First-principles data

1. Mn₃Al₈O₁₈ (R3̄): r2SCAN+U volume 8.7 Å³/atom
2. NdRu₂SiC (Cmcm): GGA-PBE volume 15.8 Å³/atom
3. Cs2FeCrS4 (Imm2): r²SCAN volume 31.7 Å³/atom
4. CaVO2 (Fd-3m): r²SCAN volume 11.5 Å³/atom
5. Lu2MgGa2 (P4/mbm): r²SCAN volume 21.6 Å³/atom
6. Ba₂NiNbO₆ (R3̄m): r²SCAN volume 13.9 Å³/atom
7. Na₂CdSn (P6₃/mmc): r2SCAN+rVV10 volume 26.7 Å³/atom; vs experimental value: volume = 27.25 Å³/atom (diffraction)
8. NbO-type WN: r²SCAN volume 11.5 Å³/atom; vs experimental value: WN (P-6m2): volume = 10.23 Å³/atom (diffraction)
9. Li₂CoSiO₄ (P1): r2SCAN+U volume 10.2 Å³/atom
10. Sc₂Pt₅In₄ (P3m1): r²SCAN volume 18.8 Å³/atom
11. La₂Hf₄O₁₁ (Cm): r²SCAN volume 12.8 Å³/atom
12. Ta₅Sb₄ (I4/m): GGA-PBE volume 21.3 Å³/atom; vs experimental value: volume = 20.62 Å³/atom (293 K, diffraction)
13. Ca₂FeGaO₅ (Ima2): r2SCAN+rVV10 volume 12.2 Å³/atom; vs experimental value: Ca2FeGaO5 (Pnma): volume = 12.31 Å³/atom (diffraction)
14. Na2MoO4 (Pc): r²SCAN volume 18.6 Å³/atom; vs experimental value: Na2MoO4 (Fd-3m): volume = 13.50 Å³/atom (298 K, diffraction)
15. Na₃WN₃ (Pc): r²SCAN volume 15.5 Å³/atom; vs experimental value: Na3WN3 (Cc): volume = 15.37 Å³/atom (293 K, diffraction)
16. LuNbO₄ (P4/nbm): r2SCAN+U volume 11.7 Å³/atom
17. ScPt₂Ga (Fm3̄m): GGA-PBE volume 16.5 Å³/atom
18. RbBeF₃ (P2₁2₁2₁): r²SCAN volume 16.2 Å³/atom
19. Sr2FeOsO6 (P-1): r²SCAN volume 12.7 Å³/atom
20. CsMgF₃ (Pm3̄m): r²SCAN volume 14.7 Å³/atom
21. Cs₃W₂Cl₉ (P3̄m1): r2SCAN+U+rVV10 volume 28.6 Å³/atom; vs experimental value: Cs3W2Cl9 (P63/mmc): volume = 28.83 Å³/atom (diffraction)
22. NbTe₂Br₆ (P1̄): r2SCAN+rVV10 volume 33.9 Å³/atom
23. Ca(OH)Br (P6₃mc): r2SCAN+D3 volume 17.0 Å³/atom
24. D022 NbAl3 (I4/mmm): GGA-PBE volume 16.0 Å³/atom